How well do first-principles methods describe C5H16Cl2O9P2Zn (P-1)?

### Volume
| source | value | notes |
|---|---|---|
| r²SCAN+rVV10 | 9.81 Å³/atom | calculated |
| lab | 10.27 Å³/atom | 120 K, diffraction |